At the DFT (PBE) level, RuIrSi₂ (#4) (in the unit cell of RuNiSi₂) shows a D(E) averaged from about 0.2 eV below to about 0.2 eV above E_F of 0.627 states/eV per atom.
At the RPBE level, FeCoMnNi (Pmmm) (on the lattice of FeCoPtNi) shows a D(E) averaged from about 0.2 eV below to about 0.2 eV above E_F of 1.166 states/eV per atom, an electron spin polarization in an energy window around E_F of -62.66 % and a maximum local spin moment of 3.462 μ_B.
According to DFT-LDA, In₂PSb (#160) has a D(E) averaged from about 0.2 eV below to about 0.2 eV above E_F of 0.059 states/eV per atom.
At the r2SCAN meta-GGA level, W₃Ge₂Si₄ (#42) (biaxially strained by -1.6% in the (010) plane) shows a D(E) averaged from about 0.2 eV below to about 0.2 eV above E_F of 0.076 states/eV per atom, a strain energy E_s of 13.41 meV atom⁻¹ and an average in-plane normal stress (+ tensile, − compressive) of -9.903 GPa.
According to DFT (PBEsol), WP (I41md) has a D(E) averaged from about 0.2 eV below to about 0.2 eV above E_F of 0.527 states/eV per atom and an average Fermi velocity of 4.821 10⁵ m/s.
At the r2SCAN meta-GGA level, ScAl₂P₃ (#187) shows a D(E) averaged from about 0.2 eV below to about 0.2 eV above E_F of 0.138 states/eV per atom.
At the LAK level, VNbCSi (#160) shows a D(E) averaged from about 0.2 eV below to about 0.2 eV above E_F of 0.880 states/eV per atom and an average Fermi velocity of 3.622 10⁵ m/s.
At the DFT (PBE) level, TiNiGeSi (#6) (biaxially strained by +1.6% in the (001) plane) shows a D(E) averaged from about 0.2 eV below to about 0.2 eV above E_F of 0.616 states/eV per atom, a strain energy E_s of 3.686 meV atom⁻¹ and an average in-plane normal stress (+ tensile, − compressive) of 2.527 GPa.
According to r²SCAN+D3(BJ), Li2Be2CTe (P4mm) (at 5 GPa) has a D(E) averaged from about 0.2 eV below to about 0.2 eV above E_F of 0.153 states/eV per atom.
At the DFT (PBEsol) level, Na (Im-3m) shows a D(E) averaged from about 0.2 eV below to about 0.2 eV above E_F of 0.460 states/eV per atom, an average Fermi velocity of 10.65 10⁵ m/s, a direction-averaged Drude plasma frequency of 6.021 eV and a ρ_0λ averaged over transport directions of 14.03 10⁻¹⁶ Ω m². In experiments on Na (Im-3m), the plasma energy is 5.7 eV (by fitting optical data).
At the DFT-LDA level, VTaO₄ (#65) (+1% biaxial (100) strain at constant perpendicular cell length) shows a D(E) averaged from about 0.2 eV below to about 0.2 eV above E_F of 0.617 states/eV per atom, an electron spin polarization in an energy window around E_F of 94.43 % and a maximum local spin moment of 1.748 μ_B.
According to DFT (PBE), Cd₂BiNTe₆ (#157) has a D(E) averaged from about 0.2 eV below to about 0.2 eV above E_F of 0.483 states/eV per atom.
At the PBE+D3(BJ) level, MoVS₄ (#187) (biaxially strained by +1% in the (0001) plane) shows a D(E) averaged from about 0.2 eV below to about 0.2 eV above E_F of 0.296 states/eV per atom, an electron spin polarization in an energy window around E_F of -44.89 % and a maximum local spin moment of 0.705 μ_B.
According to r2SCAN meta-GGA, η-Hf₃N₂ (#166) (uniaxially strained by +2% along [0001]) has a D(E) averaged from about 0.2 eV below to about 0.2 eV above E_F of 0.269 states/eV per atom, a strain energy E_s of 5.721 meV atom⁻¹ and a uniaxial stress (+ tensile, − compressive) of 6.955 GPa.
According to r2SCAN meta-GGA, CdI2-type palladium ditelluride (under an applied pressure of 2 GPa) has a D(E) averaged from about 0.2 eV below to about 0.2 eV above E_F of 0.463 states/eV per atom, an average Fermi velocity of 6.878 10⁵ m/s and a T_m of 1047 K. Experimentally, PdTe2 (P-3m1) at ambient pressure has a melting point of 1025 K.
According to optB88-vdW, Ge₃C (#156) has a D(E) averaged from about 0.2 eV below to about 0.2 eV above E_F of 0.289 states/eV per atom.